Calculated properties

| crystal | space group | case | functional | average volume per atom [Å^3/atom] | expt. |
|---|---|---|---|---|---|
| Cl2La2P | P-3m1 | - | r2SCAN+rVV10 | 28.6 | - |
| B2Fe5Ta3 | P4/mbm | ISPIN = 1 | GGA-PBE | 11.4 | - |
| F2Hg3O2 | P-1 | - | r2SCAN+D4 | 16.8 | - |
| V2Co3NiSi2 | Pn-3m | - | r²SCAN | 11.2 | - |
| manganese antimonate | P321 | - | r2SCAN+U | 11.9 | volume 11.75 Å³/atom (diffraction) |
| B2 VRu | Pm-3m | - | r²SCAN | 13.5 | volume 13.50 Å³/atom (diffraction) |
| CaO5Sc2Sr | Cmcm | - | GGA-PBE | 13.2 | - |
| Al3Co4Cu2Hf3 | P3m1 | - | r²SCAN | 14.1 | - |
| B6Ti3W | Amm2 | - | r²SCAN | 9.2 | - |
| ideal β-cristobalite silicon dioxide | - | - | GGA-PBE | 17.3 | volume 15.04 Å³/atom (diffraction) |
| magnesium boron nitride | P-6m2 | - | r2SCANh | 12.3 | Mg3BN3 (P63/mmc): volume 12.46 Å³/atom (diffraction) |
| Cs2F5GeI | P-6 | - | r²SCAN | 27.8 | - |